Calculated properties

AuCoCl3 (space group Cmc21) | r2SCAN+D3(BJ) | ρ 5.286 g cm⁻³ | mean nearest-neighbour distance 2.279 Å | a-axis length 3.616 Å | length of lattice vector b 20.64 Å | c-axis lattice parameter 6.098 Å | average Au-site bond length (5 nearest neighbors) 2.792 Å
rhombohedral Cr4Mo (space group R-3m, no. 166) | LDA | density of states N(E) averaged over approximately E_F ± 0.2 eV 0.761 states/eV per atom
tetragonal CaCo2Sn2 (space group I4/mmm, no. 139) | r²SCAN | ρ 6.656 g cm⁻³ | mean nearest-neighbour distance 2.646 Å | a-axis length 4.203 Å | c-axis lattice parameter 11.17 Å | average Sn-site bond length (4 nearest neighbors) 2.478 Å
CoMo11 (space group Immm) | EAM (force field) (remark: without LO-TO splitting) | highest phonon wavenumber at q = 0 (without LO–TO splitting) 271 cm-1
Hf2PtSe4Te2 (space group Cm) | r2SCAN+D3(BJ) | ρ 7.946 g cm⁻³ | mean nearest-neighbour distance 2.602 Å | a-axis length 19.19 Å | length of lattice vector b 3.819 Å | c-axis lattice parameter 6.407 Å | ∠(a, c) of the conventional cell 91.46 °
hexagonal Ni2Te (space group P63/mmc, no. 194) | HSE06 | cell volume per atom 15.3 A^3/atom
monoclinic Lu2Se7Si2 (space group C2/m, no. 12) | HSE06 | calculated electronic band gap 1.35 eV
tetragonal CuSn (space group I4/mmm, no. 139) | r²SCAN | ρ 7.877 g cm⁻³ | mean nearest-neighbour distance 2.664 Å | a-axis length 3.141 Å | c-axis lattice parameter 15.58 Å | average Sn-site bond length (8 nearest neighbors) 2.944 Å
rhombohedral GeMgO3 (space group R3, no. 146), R3 site ordering, fraction of unlike pairs = 62% | HSE06 | E − E(R-3 order, 25% unlike pairs) 119.3 meV/atom
trigonal MgMn3SSe3 (space group P3m1, no. 156), constrained to the MgZn3SSe3 lattice | HSE06 | magnetic moment 1.87 μB per atom
Y3IrCuNiAl3 (space group P-62m) | r²SCAN | density of states N(E) averaged over approximately E_F ± 0.4 eV 0.740 states/eV per atom | energy relative to the ordered P-6 structure -1.226 meV/atom
tetragonal Ga2MoZr2 (space group P4/mbm, no. 127) | r²SCAN | calculated electronic band gap 0.00 eV
tetragonal BaHfO6Ti2 (space group P4/mmm, no. 123) | PBEsol+DMFT | max. long-lived d moment (PM state) 0.206 μB | instantaneous d-shell moment (maximum over sites) 1.264 μB | quasiparticle mass renormalization 1.287
tetragonal AgGaHg2S4 (space group I-42m, no. 121) | PBEsol | a-axis length 5.773 Å | c-axis lattice parameter 11.21 Å | ρ 6.282 g cm⁻³ | mean nearest-neighbour distance 2.396 Å
orthorhombic FISn (space group Pnma, no. 62) | rVV10 (remark: doubtful) | electron effective mass 0.54 m₀
cubic Au3V (space group Pm-3m, no. 221) | vdW-DF-C09 | bulk elastic modulus 159 GPa
tetragonal CoPtSi2Sr2 (space group P-4m2, no. 115), (001) plane strained biaxially by -0.8% | r²SCAN | cell volume per atom 23.8 A^3/atom
rhombohedral Mo4Nb2Ta (space group R3m, no. 160) | r2SCAN+SOC | density of states N(E) averaged over approximately E_F ± 0.2 eV 0.923 states/eV per atom
hexagonal diamond (C) | HSE06 | ρ 3.564 g cm⁻³ | mean nearest-neighbour distance 1.532 Å | a-axis length 2.495 Å | c-axis lattice parameter 4.152 Å | min. NN distance for C 1.532 Å [measured: a = 2.518, c = 4.178 Å (polycrystal, XRD); C (graphite, P63/mmc): density = 2.22 g/cm³ (293 K)]
rhombohedral Co3Ge2Se2 (space group R-3m, no. 166) | MACE-MPA-0 (machine-learned potential) | VRH shear modulus G 50.00 GPa | Hill-averaged Young's modulus 129.4 GPa | elastic stiffness coefficient c11 176.8 GPa | elastic stiffness coefficient c12 71.62 GPa | elastic stiffness coefficient c13 80.75 GPa | elastic stiffness coefficient c33 129.2 GPa
orthorhombic BiGeSe2Y4 (space group Imma, no. 74), Imma site ordering, fraction of unlike pairs = 46% | r²SCAN | density of states N(E) averaged over approximately E_F ± 0.4 eV 0.270 states/eV per atom | energy relative to the ordered P2/m structure 0.732 meV/atom
orthorhombic Cu5Mn (space group Cmmm, no. 65) | PET-OMat-S (machine-learned potential) | bulk elastic modulus 130 GPa
tetragonal As4GePbZn2 (space group I-42m, no. 121) | mBEEF | density of states N(E) averaged over approximately E_F ± 0.2 eV 0.053 states/eV per atom
ZnIn2S2TeSe (space group P1) | PBEsol+D3(BJ) | harmonic average of the effective mass of holes over crystal directions 0.270 m₀